Q: What does SCAN give for Co2CuAl5 (Pm) (remark: doubtful: it includes the strain energy of another functional's geometry)?
A: The heat of formation is -0.30 eV per atom.

Q: What does r2SCAN+D3(BJ) give for NbPt2S3Se3 (P3m1)?
A: The heat of formation is -0.64 eV per atom.

Q: What does AM05 give for ordered In0.6Al0.4N (I-4m2) (remark: doubtful: it includes the strain energy of another functional's geometry)?
A: The heat of formation is -0.44 eV per atom.

Q: What does r2SCAN meta-GGA give for Ta2Ti3N5 (P-6m2)?
A: The heat of formation is -1.51 eV per atom.

Task: estimate the r2SCAN+D3(BJ) result for Y2ScNa3O6 (C2/m) (remark: doubtful: it includes the strain energy of another functional's geometry).
Answer: heat of formation -3.12 eV per atom

Q: What does DFT (PBEsol) give for Ca2ZnN2 (C2/m)?
A: The heat of formation is -0.70 eV per atom.
In experiments on Ca2ZnN2 (I4/mmm), the formation enthalpy is -379 kJ/mol (298 K, calorimetry).

Task: estimate the DFT (PBEsol) result for PbCd4SeTe4 (R3m).
Answer: heat of formation -0.34 eV per atom

Task: estimate the WC result for CuGeF6 (P-1) (remark: doubtful: it includes the strain energy of another functional's geometry).
Answer: heat of formation -1.99 eV per atom

Task: estimate the DFT (PBEsol) result for HgGaAlTeSe3 (P1).
Answer: heat of formation -0.50 eV per atom

Q: What does PBEsol+SOC give for Zr2MoAu (Fm-3m)?
A: The heat of formation is -0.29 eV per atom.

Task: estimate the vdW-DF2 result for ZnHfBi (P4/nmm).
Answer: heat of formation -0.11 eV per atom

Q: What does DFT (PBEsol) give for Mg3Pt3Ge (R-3m)?
A: The heat of formation is -0.60 eV per atom.